Computed values

PBEsol predicts that Mg substituting for Na in NaLi2F3 [P21/m] (1 in 4) has a lattice constant a of 5.227 Å, a lattice constant b of 3.082 Å, a lattice constant c of 7.814 Å, a mean distance from the doped site to its 6 nearest neighbours of 2.006 Å and a change in volume per atom of 8.666 %.
PBEsol predicts that Ga at the Au position (GaAu) (site 1 of 3) in Sn4CuAu3 [P2/m, #10] (x_Ga = 8.33%) has a lattice constant a of 5.376 Å, a lattice constant b of 4.278 Å, a lattice constant c of 7.499 Å, a mean distance from the doped site to its 8 nearest neighbours of 2.793 Å and a change in volume per atom of 0.248 %.
PBEsol predicts that Al6Cu2NiCo [P3m1, #156] has a lattice constant a of 4.041 Å and a lattice constant c of 9.821 Å.
r2SCAN predicts that Ru substituting for Ir (next to 3 Ga and 6 Th) in ThIrGa [P31m] (1 in 9) has a lattice constant a of 7.205 Å, a lattice constant c of 4.100 Å, a mean distance from the doped site to its 9 nearest neighbours of 2.921 Å and a change in volume per atom of -0.312 %.
PBE predicts that Cd substituting for Al in ScAlN2 [C2/m] (under +1% of biaxial strain in the (11-20) plane ({110} on the underlying cubic axes), 11.1% Cd) has a lattice constant a of 5.349 Å, a lattice constant b of 3.094 Å, a lattice constant c of 5.300 Å, a mean distance from the doped site to its 6 nearest neighbours of 2.280 Å and a change in volume per atom of 1.655 %.
PBE predicts that NiO (nickel(II) oxide) [R-3m, #166] has a lattice constant a of 2.970 Å and a lattice constant c of 7.230 Å. In the lab, NiO (R-3m) shows a = 4.18 Å (NaCl type, rhombohedrally distorted).
PBE+D3(BJ) predicts that P at the S position (PS) in 1T-niobium disulfide [P-3m1, #164] (1-in-18 doping, with +1% equibiaxial strain parallel to (0001)) has a lattice constant a of 3.350 Å, a lattice constant c of 5.665 Å, a mean distance from the doped site to its 3 nearest neighbours of 2.477 Å and a change in volume per atom of -0.719 %.
r²SCAN+D3(BJ) gives Mo substituting for W (site 2 of 2) in NbW2ReS8 [Pmm2] (1 in 4) a lattice constant a of 3.236 Å, a lattice constant b of 11.98 Å, a lattice constant c of 5.548 Å, a mean distance from the doped site to its 6 nearest neighbours of 2.412 Å and a change in volume per atom of -0.116 %.
LDA predicts that Al6NiRu [P-6m2, #187] has a lattice constant a of 4.177 Å, a lattice constant c of 7.622 Å, a density of 4.638 g/cm³, a mean distance to the nearest neighbour of 2.454 Å and a shortest distance between two atoms of 2.412 Å.
rVV10 gives ordered W0.5Mo0.5O3 [Amm2, #38] a lattice constant a of 3.776 Å, a lattice constant b of 3.795 Å, a lattice constant c of 14.35 Å, a density of 6.071 g/cm³, a mean distance to the nearest neighbour of 1.818 Å and a mean spacing of the layers of 7.173 Å.
PBEsol predicts that TiP-type ZrAs [P63/mmc] has a lattice constant a of 3.783 Å and a lattice constant c of 12.82 Å. When ZrAs (P63/mmc) is measured, a = 3.805 Å (powder X-ray diffraction).
r2SCAN gives Si2CGe [P3m1, #156] a lattice constant a of 3.452 Å and a lattice constant c of 5.896 Å.
PBE predicts that Pb substituting for Ga in GaAl3Sb4 [R3m] (1 in 4) has a lattice constant a of 4.444 Å, a lattice constant c of 43.45 Å, a mean distance from the doped site to its 4 nearest neighbours of 2.942 Å and a change in volume per atom of 2.549 %.
PBE+D3(BJ) predicts that I substituting for Se (next to 3 W) in TaWS2Se2 [P3m1] (1 in 8) has a lattice constant a of 3.297 Å, a lattice constant c of 12.32 Å, a mean distance from the doped site to its 3 nearest neighbours of 2.746 Å and a change in volume per atom of 0.139 %.
PBEsol predicts that In substituting for Li in LiHg3 [P63/mmc] (under +1.2% of biaxial strain in the (0001) plane, 1 in 6) has a lattice constant a of 6.318 Å, a lattice constant c of 4.839 Å, a mean distance from the doped site to its 12 nearest neighbours of 3.149 Å and a change in volume per atom of 2.727 %.
PBE gives P substituting for Ge in Si4GeC3 [P-43m] (1 in 4) a lattice constant a of 4.672 Å, a mean distance from the doped site to its 4 nearest neighbours of 2.199 Å and a change in volume per atom of -1.644 %.